First-principles data

Compound, Space group, Case, Method, Remark, Result, expt.
Eu2NiCuAs2, P-6m2, -, MACE-MPA-0 (machine-learned potential), -, lowest optical phonon frequency at Γ (imaginary shown as negative) 66.35 1/cm, -
W2V2CN3, Cmmm, -, PET-OMat-S (machine-learned potential), -, enthalpy of formation -0.4 eV/atom, -
Nb2GaC MAX phase, P63/mmc, +0.8% strain applied along the [11-20] axis, rev-vdW-DF2, -, DOS within ~0.2 eV of E_F 0.443 states/eV per atom, -
Ta-Co compound Ta5Co, P4/mmm, -, LDA, -, DOS within ~0.2 eV of E_F 0.999 states/eV per atom, -
TiCr2AlC2, P63/mmc, -, PBEsol, -, cell length a 2.882 Å; cell length c 17.68 Å; density ρ 5.300 g/cm^3; avg. NN distance r_NN 2.096 Å; minimum first-shell distance around Al 2.670 Å; longest Al–X distance (X = first-shell neighbor) 2.882 Å, "a = 2.926, c = 17.867 Å (295 K, powder X-ray diffraction), density 5.04 g/cm³ (ceramic)"
A15 Mo3Al, -, +1% strain applied along the [111] axis, SG4, -, volume 15 Å³ per atom, -
Mn6Si (manganese silicide), R-3m, -, r²SCAN, doubtful, volume 14 Å³ per atom, -
Sn4PbHgSe6 (tin lead mercury selenide), C2/m, -, LDA, doubtful: it includes the strain energy of another functional's geometry, enthalpy of formation -0.4 eV/atom, -